hybrid DFT (HSE06) run on calcite CaCO3 in R-3c, at 8 GPa finished: cell parameter a = 4.949 Å, c = 16.14 Å, ρ_calc = 2.914 g/cm^3, mean nearest-neighbor separation = 1.482 Å, min. Ca–1NN distance = 2.298 Å, longest Ca–X distance (X = first-shell neighbor) = 2.298 Å; vs experimental value: CaCO3 (calcite, R-3c) at ambient pressure: a = 4.989, c = 17.062 Å (299 K, X-ray powder diffraction), density 2.71 g/cm³ (at STP)
DFT (r2SCAN) run on Sc2Rb2F4Br3Cl in I4mm, tetragonal finished: cell parameter a = 5.747 Å, c = 18.00 Å, ρ_calc = 3.418 g/cm^3, mean nearest-neighbor separation = 2.452 Å, min. Sc–1NN distance = 2.031 Å, longest Sc–X distance (X = first-shell neighbor) = 2.034 Å
DFT (r2SCAN) run on B2 cobalt monoaluminide in Pm-3m, cubic, biaxial ε_∥ = +1%, (111) plane finished: cell parameter a = 2.838 Å, ρ_calc = 6.241 g/cm^3, mean nearest-neighbor separation = 2.435 Å, min. Co–1NN distance = 2.435 Å, longest Co–X distance (X = first-shell neighbor) = 2.466 Å, out-of-plane strain normal to (111) = -0.419 %; vs experimental value: unstrained CoAl (CsCl type, Pm-3m): a = 2.86 Å; unstrained CoAl (B2, Pm-3m): density 6.14 g/cm³ (from lattice parameters)
DFT (r2SCAN) run on Al2AsSb in Pmm2, orthorhombic finished: cell parameter a = 4.192 Å, lattice parameter b = 12.64 Å, c = 5.900 Å, ρ_calc = 3.995 g/cm^3, mean nearest-neighbor separation = 2.526 Å
DFT (r2SCAN) run on Ag2Y2Se3S in Cm, monoclinic finished: cell parameter a = 15.26 Å, lattice parameter b = 4.164 Å, c = 7.140 Å, ρ_calc = 5.410 g/cm^3, mean nearest-neighbor separation = 2.643 Å, β angle of the conventional unit cell = 116.3 degrees
DFT (r2SCAN) run on Zn3CaSeTe3 in R3m, rhombohedral, external pressure of 2 GPa finished: cell parameter a = 4.319 Å, c = 43.17 Å, ρ_calc = 4.986 g/cm^3, mean nearest-neighbor separation = 2.589 Å, min. Te–1NN distance = 2.612 Å, longest Te–X distance (X = first-shell neighbor) = 2.644 Å
DFT-PBEsol run on AgScO2 in P6_3/mmc, hexagonal finished: cell parameter a = 3.189 Å, c = 12.29 Å, ρ_calc = 5.668 g/cm^3, mean nearest-neighbor separation = 2.068 Å, min. O–1NN distance = 2.056 Å, longest O–X distance (X = first-shell neighbor) = 2.104 Å
hybrid DFT (HSE06) run on chalcopyrite silver gallium disulfide in I-42d, tetragonal finished: cell parameter a = 5.770 Å, ρ_calc = 4.609 g/cm^3, mean nearest-neighbor separation = 2.361 Å; vs experimental value: a = 5.755 Å, density 4.58 g/cm³
hybrid DFT (HSE06) run on GaInSc2O6 in P-3m1, trigonal finished: cell parameter a = 3.370 Å, c = 12.42 Å, ρ_calc = 5.038 g/cm^3, mean nearest-neighbor separation = 2.066 Å, min. O–1NN distance = 1.946 Å, longest O–X distance (X = first-shell neighbor) = 2.211 Å
DFT (r2SCAN) run on Y2KF7 in Cmmm, orthorhombic finished: cell parameter a = 7.002 Å, lattice parameter b = 11.18 Å, c = 4.328 Å, ρ_calc = 3.431 g/cm^3, mean nearest-neighbor separation = 2.288 Å, mean separation ⟨d⟩ between yttrium and its 7 closest neighbors = 2.219 Å
r²SCAN+D3(BJ) run on Ga5InSe5S in Cm, monoclinic, external pressure of 1 GPa finished: cell parameter a = 15.91 Å, lattice parameter b = 3.751 Å, c = 11.72 Å, ρ_calc = 5.128 g/cm^3, mean nearest-neighbor separation = 2.423 Å, min. Se–1NN distance = 2.440 Å
DFT (r2SCAN) run on CrB-type yttrium monosilicide finished: cell parameter a = 4.286 Å, lattice parameter b = 10.56 Å, c = 3.841 Å, ρ_calc = 4.470 g/cm^3, mean nearest-neighbor separation = 2.729 Å; vs experimental value: a = 4.25, c = 3.83 Å (on the paper's own axes), density 4.54 g/cm³ (BCr type)
hybrid DFT (HSE06) run on SnGeO4 in Pmmm, orthorhombic finished: cell parameter a = 3.032 Å, lattice parameter b = 6.487 Å, c = 6.532 Å, ρ_calc = 6.601 g/cm^3, mean nearest-neighbor separation = 1.942 Å, min. Sn–1NN distance = 1.984 Å
DFT (r2SCAN) run on In3P2As in Imm2, orthorhombic finished: cell parameter a = 4.224 Å, lattice parameter b = 12.67 Å, c = 5.972 Å, ρ_calc = 5.002 g/cm^3, mean nearest-neighbor separation = 2.571 Å
r²SCAN+D3(BJ) run on InGaSe2I2 in Cm finished: cell parameter a = 15.34 Å, lattice parameter b = 4.029 Å, c = 7.319 Å, ρ_calc = 4.924 g/cm^3, mean nearest-neighbor separation = 2.544 Å, β angle of the conventional unit cell = 117.2 degrees
DFT (r2SCAN) run on anti-K2NiF4-type Bi2Ca4O finished: cell parameter a = 4.736 Å, c = 16.51 Å, ρ_calc = 5.330 g/cm^3, mean nearest-neighbor separation = 2.711 Å, min. Bi–1NN distance = 3.243 Å, longest Bi–X distance (X = first-shell neighbor) = 3.370 Å; vs experimental value: a = 4.719 Å
DFT (r2SCAN) run on BiMgBaF in P4/nmm, tetragonal, biaxial ε_∥ = +1%, (001) plane finished: cell parameter a = 4.713 Å, c = 9.778 Å, ρ_calc = 5.957 g/cm^3, mean nearest-neighbor separation = 2.825 Å, min. F–1NN distance = 2.693 Å, longest F–X distance (X = first-shell neighbor) = 2.693 Å; vs experimental value: unstrained BiMgBaF (LaOAgS-type (1111) tetragonal, P4/nmm): a = 4.636, c = 9.86 Å (293 K, powder XRD)
DFT (r2SCAN) run on NiCu2Y6Mg3 in Cmmm, orthorhombic, biaxial ε_∥ = -0.5%, (010) plane finished: cell parameter a = 4.895 Å, lattice parameter b = 14.82 Å, c = 7.939 Å, ρ_calc = 4.568 g/cm^3, mean nearest-neighbor separation = 3.045 Å, min. Ni–1NN distance = 2.935 Å
DFT (r2SCAN) run on MgCu2In2S5 in Cm, +3% biaxial strain in the (010) plane finished: cell parameter a = 21.11 Å, lattice parameter b = 3.868 Å, c = 5.676 Å, ρ_calc = 4.026 g/cm^3, mean nearest-neighbor separation = 2.387 Å, min. In–1NN distance = 2.478 Å
DFT (r2SCAN) run on LaYO3 in P3m1 finished: cell parameter a = 3.801 Å, c = 5.990 Å, ρ_calc = 6.112 g/cm^3, mean nearest-neighbor separation = 2.329 Å, min. O–1NN distance = 2.229 Å, longest O–X distance (X = first-shell neighbor) = 3.119 Å
DFT (r2SCAN) run on B2CTe in I-42d, tetragonal, external pressure of 5 GPa finished: cell parameter a = 4.542 Å, c = 8.693 Å, ρ_calc = 5.973 g/cm^3, mean nearest-neighbor separation = 1.838 Å, average distance from the Te site to its 4 nearest neighbors = 2.273 Å
DFT-PBEsol run on PtRu in P4/mmm, tetragonal finished: cell parameter a = 2.704 Å, c = 3.866 Å, ρ_calc = 17.40 g/cm^3, mean nearest-neighbor separation = 2.704 Å, mean separation ⟨d⟩ between ruthenium and its 12 closest neighbors = 2.714 Å
hybrid DFT (HSE06) run on Hg2Cu4SiGeS8 in Pm, monoclinic, -0.5% uniaxial strain parallel to [100] finished: cell parameter a = 6.283 Å, lattice parameter b = 7.691 Å, c = 6.566 Å, ρ_calc = 5.299 g/cm^3, mean nearest-neighbor separation = 2.264 Å, min. Hg–1NN distance = 2.542 Å
hybrid DFT (HSE06) run on Sn2Cs2Cl5I in Amm2, orthorhombic, biaxial ε_∥ = +2%, (001) plane finished: cell parameter a = 5.733 Å, lattice parameter b = 12.17 Å, c = 11.39 Å, ρ_calc = 3.376 g/cm^3, mean nearest-neighbor separation = 2.929 Å, min. Cs–1NN distance = 3.596 Å
DFT (r2SCAN) run on CuLaSi in P6_3/mmc, hexagonal, -3% uniaxial strain parallel to [11-20] finished: cell parameter a = 4.197 Å, c = 8.508 Å, ρ_calc = 6.000 g/cm^3, mean nearest-neighbor separation = 2.656 Å, min. La–1NN distance = 3.186 Å, longest La–X distance (X = first-shell neighbor) = 3.255 Å; vs experimental value: unstrained CuLaSi (P63/mmc): a = 4.265, c = 8.154 Å (diffraction)
hybrid DFT (HSE06) run on Sc7InN8 in I4/mmm finished: cell parameter a = 4.508 Å, c = 18.05 Å, ρ_calc = 4.903 g/cm^3, mean nearest-neighbor separation = 2.228 Å
r²SCAN+D3(BJ) run on PtSeTe in P-3m1, trigonal, -0.75% uniaxial strain parallel to [1-100] finished: cell parameter a = 3.883 Å, c = 10.27 Å, ρ_calc = 9.899 g/cm^3, mean nearest-neighbor separation = 2.606 Å, min. Te–1NN distance = 2.661 Å, longest Te–X distance (X = first-shell neighbor) = 2.665 Å
DFT (r2SCAN) run on CaVO2 in R-3m (remark: not the ground state) finished: cell parameter a = 3.262 Å, c = 15.17 Å, ρ_calc = 4.385 g/cm^3, mean nearest-neighbor separation = 2.232 Å
DFT (r2SCAN) run on AlBN2 in Pmc2_1, orthorhombic, biaxial ε_∥ = -0.5%, (001) plane finished: cell parameter a = 2.811 Å, lattice parameter b = 4.978 Å, c = 4.566 Å, ρ_calc = 3.421 g/cm^3, mean nearest-neighbor separation = 1.655 Å, min. B–1NN distance = 1.556 Å
r²SCAN+rVV10 run on boron monosulfide in R3m, rhombohedral finished: cell parameter a = 3.034 Å, c = 20.63 Å, ρ_calc = 2.598 g/cm^3, mean nearest-neighbor separation = 1.834 Å; vs experimental value: a = 3.052, c = 20.412 Å (rhombohedral, gamma-GaS type, hexagonal setting, powder X-ray diffraction)
DFT (r2SCAN) run on Al4GaP2As3 in R3m, rhombohedral finished: cell parameter a = 3.955 Å, c = 48.47 Å, ρ_calc = 3.523 g/cm^3, mean nearest-neighbor separation = 2.407 Å
DFT (r2SCAN) run on WMgS4 in P2/c, monoclinic finished: cell parameter a = 5.713 Å, lattice parameter b = 7.170 Å, c = 6.009 Å, ρ_calc = 4.538 g/cm^3, mean nearest-neighbor separation = 2.324 Å, β angle of the conventional unit cell = 90.73 degrees